DFT results

Formula	Space group	System	Functional	Remark	Result	measured
monoclinic Pb3ZrNb2O9	#6	-	SCAN	doubtful: it includes the strain energy of another functional's geometry	enthalpy of formation -2.33 eV/atom	-
trigonal CV2	#164	+2.25% biaxial strain parallel to (0001)	GFN1-xTB (tight binding)	without LO-TO splitting	ω_max(Γ) 393 cm^-1	-
trigonal LaYTi2O6	#164	-	MACE-MPA-0 (machine-learned potential)	-	bulk elastic modulus 147 GPa	-
tetragonal ZnSnO2	#129	-	r2SCAN+D3(BJ)	-	density 6.178 g/cc; mean nearest-neighbor separation 2.057 angstrom; a 3.848 angstrom; unit-cell parameter c 7.844 angstrom; average nearest-neighbor distance at the 4-coordinate Zn site 1.999 angstrom	-
monoclinic ordered Ga0.75Al0.25Sb0.25As0.75	#6	-	DFT-LDA	doubtful: the gap is so narrow that the bands may be inverted	electron band mass 0.03 m₀	-
orthorhombic TaW2Ti	#47	-	PET-MAD-S 1.6 (machine-learned potential)	-	VRH shear modulus G 56.83 GPa; modulus of elasticity (Hill average) 154.7 GPa; Hill-averaged Poisson ratio 0.361; polycrystalline longitudinal elastic wave velocity vl 4.172 km s⁻¹; polycrystalline transverse sound velocity 1.944 km s⁻¹; Debye temperature ΘD from the average sound velocity 256.2 K	-
trigonal Lu2O3	#164	-	revPBE	-	calculated minimum direct band gap 3.619 eV	Lu2O3 (Ia-3): band gap = 5.5 eV
trigonal SnPt2S6	#164	-	r2SCAN+rVV10	-	enthalpy of formation -0.54 eV/atom	-
orthorhombic MnAl2Te4	#42	-2.4% biaxial strain parallel to (001)	r²SCAN	-	net magnetization 0.00 Bohr magnetons per atom	-
rhombohedral ordered In0.8Al0.2Sb	#160	-	PET-OMAD-S (machine-learned potential)	-	bulk elastic modulus 42 GPa	-
tetragonal YInAlN3	#107	-	PET-OMat-S (machine-learned potential)	-	enthalpy of formation -0.72 eV/atom	-
monoclinic LiFeBiNbO6	#6	-	GGA-PBEsol	doubtful	electron band mass 1.40 m₀	-
CoNi2Ge6	I4/mmm	+0.5% biaxial strain in the (001) plane	GGA-PBEsol	-	density of states N(E) averaged over approximately EF ± 0.2 eV 0.390 states/eV per atom; energy difference ΔE with respect to the unstrained lattice 0.442 meV/atom; avg. in-plane stress (+ = tension) 0.791 GPa	-
Sr2PbTi3O9	P4/mmm	+1% biaxial strain in the (001) plane	r²SCAN	-	calculated minimum direct band gap 2.582 eV	-
orthorhombic Re3B	#63	uniaxially strained by -0.8% along [100]	GGA-PBE	-	distance from Re to its farthest first-shell neighbor 2.246 angstrom; avg. transverse strain εT 0.262 %	-
Cu3In2GaSe6	P-4m2	-1% biaxial strain in the (001) plane	GGA-PBEsol	-	lattice strain perpendicular to the (001) planes 1.282 %	-
hexagonal Mn3Sn	#194	ferromagnetic	GGA-PBEsol	-	net magnetization 1.25 Bohr magnetons per atom	-
chalcopyrite CuInSe2	-	uniaxially strained by -2% along [001]	MACE-MPA-0+D3(BJ) (machine-learned potential)	without LO-TO splitting	ω_max(Γ) 215 cm^-1	unstrained CuInSe2 (I-42d): highest zone-centre phonon = 212 cm⁻¹ (unpolarised far-infrared reflectivity)
α-Ga2O3	-	uniaxially strained by +2% along [0001]	r²SCAN	-	electron band mass 0.24 m₀	Ga2O3 (alpha (corundum, rhombohedral), R-3c): electron mass = 0.297 m_e (film, in the basal plane, infrared ellipsometry)
tetragonal ordered Ba0.5Sr0.5TaO3	#123	-	GGA-PBE	doubtful: the k-mesh, or the interpolation on it, may be too coarse	density of states at the Fermi level 0.248 states/eV per atom	-
rocksalt GeS	#225	-	PET-MAD-S 1.6 (machine-learned potential)	-	bulk elastic modulus 56 GPa	GeS (alpha-SnS type, Pnma): bulk modulus = 40.7 GPa
β-cristobalite SiO2	#122	-	GGA-PBEsol	-	calculated minimum direct band gap 5.799 eV	SiO2 (P42/mnm): optical gap = 8.75 eV (single crystal, 290 K, optical absorption threshold)
cubic ordered Ge0.125Si0.875	#215	-	GFN1-xTB (tight binding)	-	bulk elastic modulus 82 GPa	-
CaF2-type CoSi2	-	biaxially strained by -4.5% in the (001) plane, cell otherwise fixed	PET-OMat-S (machine-learned potential)	-	lowest Γ-point phonon frequency excluding acoustic modes (imaginary reported as negative) 340.7 cm^-1	-
PbSi5Ge5C	Cm	-	LAK	-	electron band mass 0.10 m₀	-
Ag6STeBr2	C2	-	GGA-PBE	-	calculated bandgap 0.42 eV	-
monoclinic SrBiO3	-	+1.5% biaxial strain parallel to (001)	r²SCAN	-	volume 15.9 Å³ per atom	unstrained SrBiO3 (P21/c): volume = 15.38 Å³/atom (diffraction)
trigonal MgCd3Zn2Te6	#156	-	BLYP	-	calculated bandgap 0.53 eV	-
Ti4AlN3	P63/mmc	-	GGA-PBEsol	-	volume 11.1 Å³ per atom	volume = 11.33 Å³/atom (diffraction)
monoclinic PdPt3Ge2Si2	#6	-	GGA-PBEsol	-	density 12.00 g/cc; mean nearest-neighbor separation 2.448 angstrom; a 5.637 angstrom; lattice parameter b 3.638 angstrom; unit-cell parameter c 6.028 angstrom; interaxial angle β in the conventional cell 90.18 deg	-
Sb2Te3	-	sheet, -3% biaxial strain in its plane	HSEsol	-	E_vac − E_VBM 4.95 eV	-
Sb	Fm-3m	-	DFT-LDA	-	density of states at the Fermi level 0.690 states/eV per atom; average Fermi velocity 14.07 10⁵ m/s	-